Calculated properties

ilmenite silver metaantimonate [R3̄]
functional: PBE
remark: doubtful: the gap is so narrow that the bands may be crossed or inverted
computed band gap E_g: 0.08 eV
lab value: optical gap = 2.5 eV (at room temperature, by spectroscopic ellipsometry, on a pressed pellet)

HfZrO4 [P-4m2], -1.6% uniaxial strain along [110]
functional: PBE
computed band gap E_g: 4.37 eV